Simulation summary

Compound, Symmetry, System, Method, Remark, Result, measured
MgVGe, No. 129, under an applied pressure of 4 GPa, DFT (PBEsol), -, lowest optical phonon at the zone centre (negative if imaginary) 131.9 cm⁻¹, -
HgZnPb₂Bi₄, No. 82, lattice fixed to that of HgZnSn₂Bi₄, HSE12s, -, calculated band gap 0.00 eV, -
ReB₃ (rhenium triboride), No. 166, -, HISS+SOC, -, calculated band gap 0.00 eV, -
Na2LuScSeS3, Pm, -, MACE-MPA-0 (machine-learned potential), -, bulk modulus 44 GPa, -
KHBr₂, No. 166, -3.6% [1-100] uniaxial strain, PET-OMat-S (machine-learned potential), -, "energy relative to the unstrained cell 0.942 meV/atom; uniaxial stress, positive in tension -0.186 GPa", -
TiSe, P-6m2, -, DFT-LDA, -, volume 16.1 Å³/atom, TiSe (P63/mmc): volume 17.06 Å³/atom (diffraction)
CuGeP₂, No. 122, -, HSE06 hybrid DFT, -, density of states within about 0.2 eV of the Fermi level 0.432 states/eV per atom, -
NiCu₂In, No. 123, -, DFT (PBEsol), -, bulk modulus 149 GPa, -
TaMo₂N, No. 65, -, SevenNet-l3i5 (machine-learned potential), -, formation energy -0.38 eV/atom, -
LiAlTe₂ (lithium aluminum ditelluride), No. 164, -, PET-OMAD-S (machine-learned potential), -, formation energy -0.64 eV/atom, -
Nb₃Ag₂, No. 139, -, r²SCAN-L, -, formation energy 0.13 eV/atom, -
Ta3Ga2B2, Immm, -, HSE12, -, calculated band gap 0.00 eV, -
Ni₄Zn₃Al, No. 139, -, SevenNet-l3i5 (machine-learned potential), -, elastic constant C44 75.61 GPa; Poisson's ratio (Hill average) 0.390; longitudinal speed of sound in a polycrystal 5.106 km/s; transverse speed of sound in a polycrystal 2.171 km/s; elastic Debye temperature 318.4 K, -
Hf₂ZrTiO₈, No. 44, -, HSE06 hybrid DFT, -, volume 12.0 Å³/atom, -
Mg3ZnSe4, P-43m, -, AM05, -, hole mass (harmonic mean over directions) 0.433 m_e; shear modulus (Hill average) 18.03 GPa; Young's modulus (Hill average) 48.25 GPa; elastic constant C11 64.07 GPa; elastic constant C12 42.46 GPa, -
SrNi, No. 194, -, r2SCAN meta-GGA, -, formation energy 0.08 eV/atom, -
RbO₂Cl, No. 63, lattice fixed to that of KO₂Cl, DFT-LDA, -, calculated band gap 2.08 eV, -
Ru₂ZnAl₃, No. 65, -, r2SCAN meta-GGA, -, lowest optical phonon at the zone centre (negative if imaginary) 95.20 cm⁻¹, -
fluorite calcium difluoride, -, -, r2SCAN meta-GGA, -, static dielectric constant 7.2, static permittivity 6.76 (at 100 kHz)
CsHgInCl₆, No. 149, -, r²SCAN+D4, -, electron effective mass 0.76 m_e, -
N (elemental nitrogen), No. 2, -, r²SCAN+D3(BJ), doubtful: the differences between the cells may be largely numerical noise or rounding; without LO-TO splitting, highest zone-center phonon 2415 cm-1, N2 (Pa-3): highest zone-centre phonon 2328 cm⁻¹ (Raman)
Cs₂BaCaZnSe₄, No. 8, +1% (010) biaxial strain, DFT (PBEsol), -, volume 35.5 Å³/atom, -
BaO2, Cmcm, -1.2% uniaxial strain along [010], SevenNet-l3i5 (machine-learned potential), -, volume 21.6 Å³/atom, unstrained BaO2 (I4/mmm): volume 16.52 Å³/atom (diffraction)
SrAg₂O₂, No. 141, -, r²SCAN+D4, -, lowest optical phonon at the zone centre (negative if imaginary) 31.63 cm⁻¹; mean electronic relative permittivity 5.540; long-wavelength refractive index (mean over directions) 2.354, -